We ran r2SCAN on monoclinic Fe2 Pd5 Pt2 (010) (C2/m) (3.8 Å film) and found that its workfunction is 4.8 eV. When a (100) slab of P3 Tc2 (about 10 Å thick) is calculated with HSE12, the workfunction is 5.2 eV. When the (010) surface of Zr2Pt2Ga (C2/c) (8.4 Å film) is calculated with r2SCAN, the workfunction is 3.7 eV. We ran AM05 on orthorhombic Au2 Zn3 (100) (Fdd2) (6.9 Å film) and found that its workfunction is 4.6 eV. When hexagonal Ni1 Si1 Ti1 (10-10) (P-62m) (10.5 Å film) is calculated with HSE06, the workfunction is 3.6 eV. We ran PBEsol on tetragonal Au2 Cu1 (001) (I4/mmm) (16.5 Å film) and found that its workfunction is 5.1 eV. When hexagonal Ca3 In3 Pd1 Sn2 (10-10) (P-62m) (6.5 Å film) is calculated with HSE06, the workfunction is 3.8 eV. When orthorhombic Ca2 Cu1 Ni1 Sn4 (010) (Amm2) (8.7 Å film) is calculated with r2SCAN, the workfunction is 3.7 eV. When monoclinic P1 Pd8 Si2 (110) (C2/m) (3.9 Å film) is calculated with PBEsol, the workfunction is 4.7 eV. When tetragonal B2 Ir1 La2 N2 Rh1 (001) (P-4m2) (7.5 Å film) is calculated with rev-vdW-DF2, the workfunction is 2.4 eV. When tetragonal Ag1 As1 Ga2 Se2 (100) (I-4m2) (8.0 Å film) is calculated with vdW-DF3-opt2, the workfunction is 4.8 eV. We ran r2SCAN+SOC on the (110) surface of MgTiIrAl (F-43m) (13.1 Å film) and found that its workfunction is 4.1 eV. When tetragonal Co1 Mo4 Nb5 (110) (P4/mmm) (4.5 Å film) is calculated with vdW-DF3-opt1, the workfunction is 4.6 eV. When a Bi-for-Ge substitution (Bi_Ge) in a sheet of Ge1 Ta1 Te4 (1 in 6) is calculated with LDA (remark: doubtful: the cells may differ in a second way, such as a distortion that only some of them made, so their differences needn't come from the stated change), the workfunction is 4.9 eV. We ran GAM on B2 RhGa (110) (8.5 Å film) and found that its workfunction is 4.6 eV. When monoclinic Cr1 Fe2 Pd8 (001) (C2/m) (11.6 Å film) is calculated with rMS-RPBEl (remark: not the ground state), the workfunction is 4.2 eV. We ran TASK on monoclinic Rh1 Sn1 Y2 (100) (P21/m) (17.4 Å film) and found that its workfunction is 3.4 eV. We ran HSE06 on monoclinic As3 Ta1 W1 (100) (C2/m) (16.6 Å film) and found that its workfunction is 4.9 eV. When a (001) slab of Co1 Ga2 Ti1 (about 9 Å thick (on the ordered crystal's own axes), with Si for the outermost Ga) is calculated with rMS-RPBEl, the workfunction is 4.5 eV. When tetragonal Al2 Ru3 Ti1 (110) (P4/mmm) (8.5 Å film) is calculated with HSE06, the workfunction is 4.7 eV. When L12 TiPt3 (311) (3.5 Å film) is calculated with HSE06, the workfunction is 4.6 eV. As measured, TiPt3 (Pm-3m) has a work function of 5.02 eV (single crystal, (111) face, ultraviolet photoelectron spectroscopy). We ran r2SCAN+rVV10 on a two-dimensional structure of rhombohedral Bi3 Se4 (R-3m) (2 layers) and found that its workfunction is 4.7 eV. When tetragonal Au1 Hf4 Ir1 (110) (P4/mmm) (9.1 Å film) is calculated with PBEsol, the workfunction is 4.0 eV. When a neutral Se vacancy (V_Se) in a sheet of S4 Se2 Sn3 (36-atom cell) is calculated with optB86b-vdW (remark: doubtful), the workfunction is 5.0 eV. When tetragonal Au2 Ta3 (001) (I4/mmm) (22.8 Å film) is calculated with PBEsol, the workfunction is 5.0 eV. When rhombohedral C3 N1 Nb2 Ti2 (11-20) (R-3m) (6.2 Å film) is calculated with r2SCAN, the workfunction is 3.8 eV. We ran LDA on monoclinic As1 Ni1 Ti2 (100) (P21/m) (9.3 Å film) and found that its workfunction is 4.4 eV. We ran r2SCAN+SOC on a two-dimensional structure of monoclinic Hf3 S2 Se6 Ta1 (P2/m) (1 layer) and found that its workfunction is 5.0 eV. We ran BEEF-vdW on monoclinic Au1 Sb1 Sn3 (001) (P21/c) (11.9 Å film) and found that its workfunction is 4.3 eV. We ran PBEsol+SOC on the (100) surface of NpAs2 (P4/nmm) (9.8 Å film) and found that its workfunction is 3.9 eV. When rhombohedral Al2 Co1 Fe4 (0001) (R-3m) (5.8 Å film) is calculated with HISS (remark: doubtful), the workfunction is 3.8 eV. When the (100) surface of ZnAl (P4/nmm) (12.7 Å film) is calculated with HSE06, the workfunction is 4.0 eV.